Calculated properties

crystal & space group & case & method & remark & net magnetic moment [μB per atom] & measured \\
\hline
orthorhombic Ni-Cu compound NiCu & Fdd2 & - & LAK & - & 0.3 & - \\
Fe2CoPd & P4/mmm & - & PBEsol & - & 1.9 & - \\
tetragonal BaNdV$_{2}$O$_{5}$ (barium neodymium vanadium oxide) & P4/mmm & - & r2SCAN+rVV10 & doubtful & 0.7 & - \\
Heusler MnPd$_{2}$Sb & Fm$\bar{3}$m & - & PBEsol & - & 1.1 & saturation moment per atom = 1.1 μB (powder) \\
Fe2PdNi & P3m1 & at 10 GPa & PBEsol & doubtful: a reported test of magnetic order or of stability may not show what is said of it & 1.5 & - \\
rhombohedral Ba$_{3}$HgMnO$_{6}$ (barium mercury manganese oxide) & R$\bar{3}$c & - & r2SCAN & - & 0.0 & - \\
vanadium dioxide(B) & - & -0.8% (001) biaxial strain & PBE & - & 0.3 & - \\
RhCo4Ag & P-6 & +4.5% biaxial strain in the (10-10) plane & PBEsol & - & 1.3 & - \\
tetragonal PrAlO$_{2}$S & P4/mmm & at the lattice parameters of PrTiO$_{2}$S & PBE & - & 0.4 & - \\
trigonal LiCrPBr & P3m1 & - & HSE06 & - & 0.8 & - \\
tetragonal Pr$_{2}$S$_{2}$Te & I4/mmm & at 2 GPa & PBEsol & - & 0.8 & - \\
cubic Ni-Ti compound NiTi$_{2}$ & Fm$\bar{3}$m & at the lattice parameters of NiCu$_{2}$ & PBEsol & - & 0.0 & - \\